LiCoC4O4 (P-43m): theory against experiment

Lattice constant a: calculated: HSE06 5.576 Å; r²SCAN 5.558 Å | measured: 5.542 Å (crystal structure determination)